monoclinic MnFe$_6$ intermetallic (C2/m, No. 12); PBEsol (remark: doubtful); net spin moment 0.9 μB per atom
alpha-cristobalite silicon(IV) oxide (100), 7.5 Å film; r2SCAN; electron affinity (EA) 1.8 eV [expt.: SiO2 (amorphous): electron affinity 0.9 eV (298 K)]
Ag5CuGe2 (Pmm2); r2SCAN; D(E) averaged from about 0.4 eV below to about 0.4 eV above E$_F$ 0.256 states/eV per atom
Ge2Sb2S5 (P-3m1); rev-vdW-DF2; formation energy per atom -0.4 eV per atom
zinc monoselenide (ZnSe); PET-OMAD-S (machine-learned potential); mean atomic volume 22 Å³/atom [expt.: volume 22.76 Å³/atom (diffraction)]
trigonal MgCdZnTe$_3$ (magnesium cadmium zinc telluride) (P3m1, No. 156), (11$\bar{2}$0) facet, 6.8 Å film; HSE06@PBE; electron affinity (EA) 3.4 eV
tetragonal Nb$_5$SbO$_6$ (I4/mmm, No. 139); PBE; D(E) averaged from about 0.4 eV below to about 0.4 eV above E$_F$ 0.367 states/eV per atom
hexagonal close-packed elemental sodium (0001), 12.4 Å film; PBEsol+D3(BJ); vacuum work function 3.0 eV [expt.: Na (phase not stated): work function 2.75 eV (polycrystal or average over low-index faces)]
anti-K2NiF4-type Ca$_4$Sb$_2$O; PBE; mean atomic volume 26 Å³/atom [expt.: volume 25.53 Å³/atom (diffraction)]
tetragonal hafnium zirconate (HfZrO$_4$) (I4$_1$/a, No. 88); SevenNet-0 (machine-learned potential); ω$_{max}$(Γ) of the simulation cell 682.5 cm^-1; excess enthalpy over a mechanical mixture of P42/nmc HfO$_2$ and P42/nmc ZrO$_2$ -1.416 meV atom⁻¹
trigonal CaZn$_2$As$_2$ (calcium zinc arsenide) (P$\bar{3}$m1, No. 164); PBE; mean atomic volume 21 Å³/atom [expt.: volume 21.03 Å³/atom (diffraction)]
monoclinic Zn$_4$Se$_3$S (Cm, No. 8); LDA; excess enthalpy over a mechanical mixture of P63mc ZnSe and P63mc ZnS 8.578 meV atom⁻¹
rhombohedral GeSb$_2$Se$_2$Te$_2$ (R3m, No. 160); MS2 (remark: doubtful: it includes the strain energy of another functional's geometry); formation energy per atom -0.1 eV per atom
monoclinic YSc$_2$N$_3$ (yttrium scandium nitride) (P2/m, No. 10), neutral Y vacancy (V$_{\mathrm{Y}}$), 24-atom cell; PBEsol (remark: doubtful: the moment doesn't fit the electron count, so bands are partly filled on this k-mesh); net magnetic moment of the simulation cell (spin only) 1.492 μB; maximum spin magnetic moment on a single atom 0.281 μB
monoclinic copper dibromide (CuBr$_2$) (C2/m, No. 12), under -0.8% of biaxial strain in the (001) plane; PBE+D3(BJ); D(E) averaged from about 0.4 eV below to about 0.4 eV above E$_F$ 0.614 states/eV per atom
NiAs-type CrTe (P63/mmc), (10-10) surface, 14.0 Å film; CHGNet 0.3.0 (machine-learned potential); γ$_{surf}$ 0.2 J/m^2
rhombohedral GaAl$_3$O$_6$ (gallium aluminum oxide) (R3, No. 146), neutral Ga vacancy (V$_{\mathrm{Ga}}$), 40-atom cell; revPBE; net magnetic moment of the simulation cell (spin only) 3 μB; maximum spin magnetic moment on a single atom 0.302 μB
trigonal Al$_4$As$_3$Sb (P3m1, No. 156), neutral Al vacancy (V$_{\mathrm{Al}}$) (site 1 of 4), 32-atom cell; PBEsol; mean outward NN displacement Δr around the defect -0.164 angstrom; largest atomic shift in the host crystal 0.177 angstrom
orthorhombic NbW intermetallic (Cmmm, No. 65), (010) facet, 11.4 Å film; LDA; D(E) averaged from about 0.2 eV below to about 0.2 eV above E$_F$ 0.858 states/eV per atom
rhombohedral Ca$_2$TiSnO$_6$ (calcium titanium tin oxide) (R3, No. 146); r²SCAN+rVV10; mean atomic volume 13 Å³/atom
chromium gallium carbide MAX phase (P6$_3$/mmc, No. 194), neutral C vacancy (V$_{\mathrm{C}}$), 32-atom cell; r2SCAN; D(E) averaged from about 0.4 eV below to about 0.4 eV above E$_F$ 0.710 states/eV per atom
monoclinic Zn$_2$Al$_3$ intermetallic (C2/m, No. 12); PBEsol; mean atomic volume 16 Å³/atom
rhombohedral CaGa$_2$As$_2$ (calcium gallium arsenide) (R$\bar{3}$m, No. 166); PBEsol; calculated energy gap 0.0 eV
monoclinic Na$_3$In$_2$CoO$_6$ (sodium indium cobalt oxide) (C2/m, No. 12), (010) facet, 9.4 Å film; r2SCAN; valence band maximum below the vacuum level 4.1 eV